Simulation summary

HSE06 run on rhombohedral InAl4P4As in #160, -2% uniaxial strain along [1-100] finished: calculated energy gap = 1.66 eV
HSE06 run on monoclinic Rb2KTlI4 in #10 finished: calculated energy gap = 4.28 eV
PBEsol run on tetragonal AuCu4 in #87 finished: calculated energy gap = 0.00 eV
HSEsol+SOC run on tetragonal Ta2Pd in #129, +0.75% shear strain between [001] and [100] finished: calculated energy gap = 0.00 eV
HSE06 run on cubic NbNiSn in #216 finished: calculated energy gap = 0.00 eV
DD-RSH-CAM run on PbZrO3 in P21/m, at 8 GPa finished: calculated energy gap = 4.28 eV
HSE06+D3(BJ) run on In2Ga6Se7S in P3m1, +1% biaxial strain in the (0001) plane finished: calculated energy gap = 1.32 eV
PBEsol run on Rb2TlPO4 in I-42m finished: calculated energy gap = 3.14 eV
r2SCAN+SOC run on orthorhombic TaW2MoN4 in #38 finished: calculated energy gap = 0.00 eV
HSE06 run on trigonal CdSn2Se2Te in #156, +3% biaxial strain in the (0001) plane, other dimensions held finished: calculated energy gap = 0.48 eV
HISS run on orthorhombic Rh2Pt in #71 finished: calculated energy gap = 0.00 eV
HSE12s run on orthorhombic Ca2PdNiZn in #44, -1.5% biaxial strain in the (001) plane finished: calculated energy gap = 0.00 eV
r2SCAN+rVV10+SOC run on tetragonal ordered Cd0.75Zn0.25Se in #121 finished: calculated energy gap = 1.05 eV
r²SCAN run on orthorhombic ordered Ga0.2Al0.8N in #71, +3% uniaxial strain along [010], other dimensions held finished: calculated energy gap = 3.41 eV
PBEsol run on monoclinic BiSbV2O8 in #3 finished: calculated energy gap = 2.46 eV
GW (G0W0@r2SCAN) run on chalcopyrite ZnGeP2 in I-42d finished: calculated energy gap = 1.94 eV [experiment: band gap = 2.0 eV (single crystal, absorption edge and electroreflectance)]